Computed values

Mn3SeTe2 (P-3m1); GGA-PBEsol; formation energy -0.04 eV/atom
tetragonal potassium tetrachloropalladate(II) (P4/mmm); GW (G₀W₀@PBE); theoretical smallest direct gap 4.018 eV [measured: optical gap = 1.83 eV (single crystal, 8 K, optical absorption)]
monoclinic NaVGe₂O₆ (C2/c); PBE+U; max. atomic spin moment ms 1.900 μ_B
monoclinic PdTaNbS₆ (Cm); PBE+D3(BJ); a-axis lattice constant 11.56 Å; length of lattice vector b 3.240 Å; c-axis length 9.820 Å; D_calc 5.696 g/cc; average nearest-neighbor distance ⟨dNN⟩ 2.399 Å; ∠(a, c) of the conventional cell 114.8 degrees
cubic Au₃In (Fm3̄m); GGA-PBEsol; formation energy -0.10 eV/atom
rhombohedral GeHfN₂ (R3̄m); rVV10; conduction-band effective mass 0.64 m₀
hexagonal Mg2Ni (P6222); GGA-PBEsol; a-axis lattice constant 5.144 Å; c-axis length 13.05 Å; D_calc 3.573 g/cc; average nearest-neighbor distance ⟨dNN⟩ 2.617 Å; distance from nickel to the closest atom in its first coordination shell 2.572 Å; largest Ni–ligand distance in the first coordination shell 2.656 Å [measured: a = 5.19, c = 13.21 Å (Mg2Ni type), density = 3.46 g/cm³ (Mg2Ni type)]
cubic Zn₄Te₃Se (P4̄3m); PET-OMAD-S (machine-learned potential); aggregate compressional wave velocity VP 3.839 km s⁻¹; polycrystalline transverse sound velocity 2.058 km s⁻¹; θD from elastic constants 229.4 K
FeB-type hafnium monosilicide (Pnma); GGA-PBE; a-axis lattice constant 6.898 Å; length of lattice vector b 3.792 Å; c-axis length 5.245 Å; D_calc 10.00 g/cc; average nearest-neighbor distance ⟨dNN⟩ 2.590 Å; d_min(Hf–any atom) 2.709 Å [measured: a = 6.889, b = 3.772, c = 5.223 Å (diffraction, on the paper's own axes), density = 10.27 g/cm³ (FeB type)]
tetragonal IrPt₂NiGe₂ (P4̄m2); GGA-PBE; formation energy -0.29 eV/atom
monoclinic TaNbO₄ (P2₁/c), uniaxially strained by +1.5% along [100]; r²SCAN; density of states within about 0.4 eV of the Fermi energy 0.394 states/eV per atom; strain energy per atom 1.642 meV per atom; longitudinal stress in uniaxial tension (+) or compression (−) 3.056 GPa
rock-salt ZnTe (Fm-3m); PET-OMat-S (machine-learned potential); θD from elastic constants 232.5 K [measured: ZnTe (F-43m): Debye temperature = 219.3 K (calorimetric, extrapolated to 0 K)]
monoclinic titanium trisulfide (P2₁/m), (001) in-plane biaxial strain of +1.5%, no out-of-plane cell relaxation; GFN1-xTB (tight binding) (remark: doubtful); theoretical bandgap energy 0.65 eV [measured: unstrained TiS3 (P21/m): optical gap = 1.0 eV (rounded literature value)]
cubic perovskite cesium lead bromide; GGA-PBE; incompressibility 19 GPa [measured: CsPbBr3 (orthorhombic perovskite, Pnma): bulk modulus = 17.5 GPa (300 K, high-pressure synchrotron powder XRD)]
tetragonal Sr₂HfNbO₆ (P4/mmm), uniaxially strained by +0.75% along [110]; LDA; density of states within about 0.2 eV of the Fermi energy 0.243 states/eV per atom; strain energy per atom 0.737 meV per atom; longitudinal stress in uniaxial tension (+) or compression (−) 2.595 GPa
zinc-blende CdS (F-43m); PBE+D3(BJ); incompressibility 60 GPa [measured: CdS (P63mc): bulk modulus = 62 GPa]
orthorhombic Sn₂Si (Imma), uniaxially strained by +1% along [010]; GGA-PBE; density of states within about 0.2 eV of the Fermi energy 0.110 states/eV per atom; strain energy per atom 0.586 meV per atom; longitudinal stress in uniaxial tension (+) or compression (−) 0.661 GPa
rhombohedral silver chromium disulfide (R3m), uniaxially strained by -1% along [0001]; PBE+U; max. atomic spin moment ms 3.132 μ_B [measured: unstrained AgCrS2 (R3m): ordered moment = 2.66 μB (for Cr, 1.5 K, neutron powder diffraction)]
monoclinic Hf₂N₂O (Cm); GGA-PBEsol; distance from hafnium to the closest atom in its first coordination shell 2.031 Å; largest Hf–ligand distance in the first coordination shell 2.662 Å
trigonal SnZn₃O₄ (P3m1); SCAN; conduction-band effective mass 0.51 m₀
trigonal Ta₃Mo₃Al₂C₄ (P3m1); PET-OMat-S (machine-learned potential); V/N 12.9 A^3/atom
Na5CoSO2 (P4/mmm); GGA-PBE (remark: without LO-TO splitting); top zone-centre optical mode 730 cm⁻¹
monoclinic NaBaMnF₆ (Cc); r²SCAN; magnetic moment per atom 0.44 μB per atom
trigonal Pt₄S₂SeTe₅ (P3m1); LDA; formation energy 0.00 eV/atom
rhombohedral InAlO₃ (R3m); GGA-PBEsol (remark: doubtful); hole conductivity effective mass (directional harmonic mean) 1.486 m₀
hexagonal LaMn₂Li₃ (P6/mmm), uniaxially strained by +2.4% along [11̄00]; GGA-PBEsol; density of states within about 0.4 eV of the Fermi energy 0.810 states/eV per atom; max. atomic spin moment ms 3.360 μ_B; strain energy per atom 1.505 meV per atom; longitudinal stress in uniaxial tension (+) or compression (−) 0.885 GPa
hexagonal close-packed copper; LDA (remark: doubtful); ΔE vs. BCC -35.40 meV per atom
tetragonal CsKAgInCl₆ (P4₂/mmc); GGA-PBEsol; conduction-band effective mass 0.26 m₀
cubic Mg₃PH₃ (Pm3̄m); GGA-PBEsol; hole conductivity effective mass (directional harmonic mean) 0.701 m₀; shear modulus (VRH average) 39.32 GPa; Young's modulus E in the Hill approximation 95.04 GPa; C11 120.6 GPa; C12 21.24 GPa
sellaite (magnesium fluoride), +1.6% [110] uniaxial strain, lateral dimensions fixed; GW (G₀W₀@PBE); theoretical bandgap energy 11.01 eV [measured: unstrained MgF2 (P42/mnm): band gap = 12.2 eV]
rhombohedral Pb₆CdSe₇ (R3̄m); MACE-MPA-0 (machine-learned potential); shear modulus (VRH average) 17.89 GPa; Young's modulus E in the Hill approximation 47.43 GPa; C11 65.14 GPa; C12 35.26 GPa; C13 35.31 GPa; C33 65.94 GPa
monoclinic Fe₂Ni (C2/m), (001) in-plane biaxial strain of -1%; GGA-PBEsol; a-axis lattice constant 12.80 Å; length of lattice vector b 2.423 Å; c-axis length 4.367 Å; D_calc 8.771 g/cc; average nearest-neighbor distance ⟨dNN⟩ 2.423 Å; distance from iron to the closest atom in its first coordination shell 2.423 Å